| crystal | symmetry | case | functional | result | expt. |
|---|---|---|---|---|---|
| Pb3WN4 | I-43m | - | DFT (r2SCAN) | ΔEf 0.25 eV/atom | - |
| AgHg₂AlTe₄ | I4̄2m | temperature: 300 | r2SCAN+rVV10 | lattice contribution to the c-axis thermal conductivity at 300 K from Boltzmann transport theory at the r2SCAN level 0.46 W/m·K | - |
| Al2WO6 | P6/mcc | (10-10) surface | DFT (r2SCAN) | surface energy 0.70 J m-2 | - |
| ScTi4Ni4CuGe5 | R3m | temperature: 300 | DFT (r2SCAN) | lattice contribution to the c-axis thermal conductivity at 300 K from Boltzmann transport theory at the r2SCAN level 11.32 W/m·K; r2SCAN gain in phonon thermal conductivity at 300 K with all elements monoisotopic 7.3 % | - |
| SrV₂O₆ (strontium metavanadate) | C2/m | - | DFT (r2SCAN) | V/N 13.1 A^3/atom | SrV2O6 (Pnma): volume 12.49 Å³/atom (diffraction) |
| WMo₂O₆ | P3̄1m | temperature: 300 | r2SCAN+U | four-phonon scattering fraction for heat-carrying modes at 300 K from the Boltzmann transport equation with r2SCAN+U 2.1 %; thermal-conductivity-weighted median phonon mean free path Λ50 at 300 K (Boltzmann transport, r2SCAN with Hubbard U) 111.0 nm | - |
| GeSe (germanium monoselenide) | Cmc2₁ | - | HSE06, on the structure from r2SCAN+D4, of the electrons alone, at long wavelengths | birefringence Δn calculated with HSE06 0.417; HSE06 refractive index 3.391 | GeSe (Pnma): refractive index 4.25 (at 589 nm) |
| InGaS₂ | P2/m | - | r2SCAN+rVV10 | ΔEf -0.68 eV/atom | - |
| cubic indium(III) oxide | - | - | DFT (r2SCAN) | V/N 13.1 A^3/atom | volume 12.94 Å³/atom (diffraction) |
| Ba2LaGaO5 | P21/c | - | DFT (r2SCAN) | bulk elastic modulus 74 GPa | - |
| Ra₂HfSi₂O₈ | P4bm | - | hybrid DFT (HSE06) | calculated band gap 5.91 eV | - |
| rock-salt hafnium mononitride | Fm3̄m | compare: structure | DFT (LDA) | volume in the local-density approximation 11.15 A^3/atom; energy of formation ΔEf (DFT-LDA) -2.106 eV/atom | volume 11.53 Å³/atom (diffraction), formation enthalpy -369.4 kJ/mol (NaCl type) |
| hexagonal indium(III) nitride | - | temperature: 300, mass of: N, mass: 1.0 | Boltzmann equation in PET-MAD, on a structure that the potential relaxed and DFT didn't, with N's mass set to 1 | average phonon linewidth-to-frequency ratio at 300 K from the Boltzmann transport equation using a machine-learned potential with the mass of one element altered 0.24 %; relative coherence contribution to the lattice thermal conductivity at 300 K (BTE, machine-learned potential, mass of one element modified) 0.06 %; four-phonon scattering fraction for heat-carrying phonons at 300 K (BTE, MLIP, one element's mass changed) 4.2 %; mean free path above which phonons carry half of the heat at 300 K (Boltzmann transport equation, machine-learned potential, altered mass for one element) 429.9 nm | - |
| WRu₇ | P6̄m2 | - | Ziman's formula (on r2SCAN's electron-phonon coupling, with PBEsol's spin-orbit correction) | temperature coefficient of the phonon-limited resistivity at 300 K (r2SCAN, with any spin-orbit correction) 0.380 % per K | - |
| Nb₂Ru₆B | Fm3̄m | spin-orbit: if heavy | linear response in r2SCAN | electron-phonon mass enhancement parameter λ 0.43 | - |
| Ba₆HfO₈ | Fm3̄m | - | DFT (r2SCAN) | bulk elastic modulus 80 GPa | - |
| Ba₂CuO₃ | Immm | - | PBEsol+U, on the structure from r2SCAN+U | ε_inf 8.20 | - |
| Y₅Si₃O₁₂N | P2₁/m | - | r2SCAN, averaged at 300 K, over all directions | ⟨mh*⟩ 10.42 mₑ | - |
| Ag₃Ge₅P₆ | I4̄3m | temperature: 900, bands: hse06, carriers: holes, doping: 19 | perturbation theory (r2SCAN) | ion-clamped dielectric constant passed to AMSET 15.9 | - |
| ZnTiMoO₆ | R3 | - | r2SCANh | calculated band gap 4.18 eV | - |
| CaV₄O₁₁ | Cmcm | - | DFT (r2SCAN) | ΔEf -2.65 eV/atom | - |
| Tl₂SrSb₄Si₄O₂₀ | Pc | (010) facet | r2SCAN+rVV10 | ionization energy 7.32 eV | - |
| CsAsTe | P-421c | temperature: 600 | Boltzmann equation in r2SCAN+rVV10 | mean relative phonon linewidth at 600 K (BTE, r2SCAN) 19.11 % | - |
| beta-K2SO4-type rubidium tetrabromozincate | - | - | r2SCAN+rVV10 | density 3.86 g/cm³; E_hull (compound itself excluded from the hull) -10 meV atom⁻¹; atomization energy per atom 2.93 eV/atom | - |